| compound | space group | system | theory | remark | result | expt. |
|---|---|---|---|---|---|---|
| InFeIr2 | Pm-3m | - | r2SCAN-L | - | DOS within ~0.4 eV of EF 0.584 states/eV per atom; DOS spin polarization near EF -41.01 %; maximum local spin moment 3.149 Bohr magnetons | - |
| cubic Ag | Im-3m, cubic | +1.2% uniaxial strain along [001] | OFR2 | - | average volume per atom 17 A^3/atom | unstrained Ag (Fm-3m): volume 17.05 Å³/atom (293 K, diffraction) |
| layered perovskite Sr2MoO4 | I4/mmm | +2% uniaxial strain along [001], other dimensions held | r²SCAN | - | DOS within ~0.2 eV of EF 0.313 states/eV per atom; strain energy 3.791 meV per atom; uniaxial stress (+ tensile, − compressive) 4.412 GPa | - |
| monoclinic Pd₈Sn₃Pb | Pm, monoclinic | -2% uniaxial strain along [100] | PBEsol | - | average volume per atom 17 A^3/atom | - |
| trigonal ZrMo₂O₈ | P-3m1, trigonal | +2% uniaxial strain along [1-100] | r2SCAN+D3(BJ) | doubtful: it relaxed to a cell whose proportions differ from the given one's by over 8% | average volume per atom 15 A^3/atom | unstrained ZrMo2O8 (C2/c): volume 13.00 Å³/atom (diffraction) |
| orthorhombic Mg₂SbPO₆ | Cmcm, orthorhombic | - | PBEsol | - | computed Eg^dir 3.317 eV | - |
| BiCrCl6 | C2 | on the lattice of BiCrBr6 | r2SCAN+rVV10 | - | net magnetization 0.4 μ_B/atom | - |
| triclinic Cu₂ZnGeS₂Se₂ | P1, triclinic | on the lattice of Cu2ZnSnS2Se2 | r²SCAN | - | computed Eg^dir 0.419 eV | Cu2ZnGeS2Se2 (alloy, I-4): band gap 1.69 eV (film, external quantum efficiency edge) |
| trigonal InSiTe₃ | P-31m, trigonal | +1% biaxial strain in the (0001) plane, other dimensions held | r2SCAN+D3(BJ) | - | computed Eg^dir 0.962 eV | - |
| RbPbP | P63mc | on the lattice of RbPbAs | evGW0@PBEsol | - | computed VBM–CBM gap 0.7 eV | - |
| orthorhombic Zr₄NiPd₃Sn₄ | Fmm2, orthorhombic | - | PBEsol+DMFT | - | largest local d moment surviving at long times in the paramagnet 0.080 Bohr magnetons; largest unscreened (instantaneous) d-shell local moment 1.027 Bohr magnetons; quasiparticle mass enhancement factor m*/mb 1.032 | - |
| cubic Cs₂RuF₆ | Fm-3m, cubic | - | AM05 | - | net magnetization 0.2 μ_B/atom | - |